Computed values

[DFT-r2SCAN] tetragonal Ca5Al6V4O24 (space group I4_122, #98): density ρ = 3.55 g/cc, energy above the convex hull of competing phases = 23 meV/atom, cohesion energy = 6.17 eV per atom
[RPBE] trigonal TaSe2 (space group P-3, #147), (0001) face, slab: large: RPBE E_ad(OOH) = 5.35 eV
[r2SCAN+rVV10] tetragonal La8Pb5Sb (space group I-4, #82): cell volume per atom = 34.0 Å³ per atom
[DFT-r2SCAN] tetragonal Nb2O5 (space group I4/m, #87): cell volume per atom = 16.5 Å³ per atom; vs measured: Nb2O5 (C2/c): volume 11.91 Å³/atom (diffraction)
[r2SCAN+rVV10] trigonal LaCuTe2 (space group P3m1, #156): net magnetization = 0.00 μB per atom
[DFT-r2SCAN] triclinic ScHf7N10 (space group P1, #1): ΔE_f = -1.93 eV per atom
[DFT-r2SCAN] LaO(NO3) (space group Amm2): ΔE_f = -1.78 eV per atom
[DFT-r2SCAN] Ti2PdBi (space group I4/mmm) (remark: the magnetic order is undecided): net magnetization = 0.54 μB per atom
[r2SCANh] triclinic Y3Ta12NbO36 (space group P1, #1): calculated E_gap = 1.76 eV
[DFT-r2SCAN] orthorhombic TiSi (space group Cmcm, #63), elements: metals: formation energy E_f of the most favorable swap defect between two different elements = 4.95 eV
[DFT-r2SCAN] tetragonal BaSc2OTe2 (space group P4/mmm, #123) (remark: the magnetic order is undecided): maximum atomic magnetic moment μ_max = 0.23 μB, net magnetization = 0.00 T, absolute value of the spin polarization at E_F = 0.00 %, ferromagnetic stabilization energy relative to the lowest competing magnetic order = -1 meV per magnetic atom
[HSE06+D3] trigonal SrAg2GeS4 (space group P3_221, #154): cell volume per atom = 22.6 Å³ per atom
[DFT-r2SCAN] CaHf7O15 (space group P1), (101) surface: surface energy = 0.99 J/m2
[r2SCAN+rVV10] Al2CrSe4 (space group C2/m): calculated lowest direct bandgap = 0.43 eV
[DFT-r2SCAN] monoclinic Hf36Al4Si16O (space group Cm, #8), spin-paired calculation: density ρ = 11.11 g/cc, cohesion energy = 6.40 eV per atom, N(E_F) = 0.423 per eV per atom
[r2SCAN+rVV10] orthorhombic CaTbAlTe4 (space group Pnma, #62), (121) face (remark: 4f levels left out): E_vac − E_VBM = 5.13 eV